Simulation summary

formula	space group	system	experimental value	functional	remark	formation enthalpy [eV/atom]
YTaO4	P2_1/c, no. 14	-	YTaO4 (M' monoclinic, P2/c): formation enthalpy = -2067 kJ/mol (powder, 298 K, oxide melt solution calorimetry with literature oxide enthalpies)	DFT-PBE	-	-3.27
Bi3SbS6	-	free-standing 2D crystal	-	LAK	doubtful: it includes the strain energy of another functional's geometry	-0.32
KScTi2O6	Amm2, no. 38	-	-	DFT-PBEsol	-	-3.00
ordered Mg0.2Zn0.8Se0.6Te0.4	R3m, no. 160	-	-	SevenNet-l3i5 (machine-learned potential)	-	-0.66
Au3Bi	Pmmn, no. 59	-	-	DFT-PBE	doubtful: it relaxed to a cell whose proportions differ from the given one's by over 8%	0.02
ordered Ba0.5Sr0.5NbO3	P4/mmm, no. 123	-	-	DFT-PBEsol	-	-2.98
BeF2	Fm-3m, no. 225	-	BeF2 (phase not stated): formation enthalpy = -1027 kJ/mol (298 K)	PET-MAD-S 1.6 (machine-learned potential)	-	-2.61
BaAg2Ga	R-3m, no. 166	-	-	PET-OMat-S (machine-learned potential)	-	-0.26
GeTeS4	Cmmm	-	-	MACE-MPA-0 (machine-learned potential)	-	0.13
PbPtS4	P-3m1, no. 164	-	-	r2SCAN+rVV10	doubtful: it relaxed to a cell whose proportions differ from the given one's by over 8%	-0.31
tetragonal BaPbO3	-	-	-	DFT-PBE	-	-1.67
Mn3AlC	Pm-3m, no. 221	spins ferromagnetic	-	TPSS	doubtful: it includes the strain energy of another functional's geometry	-0.22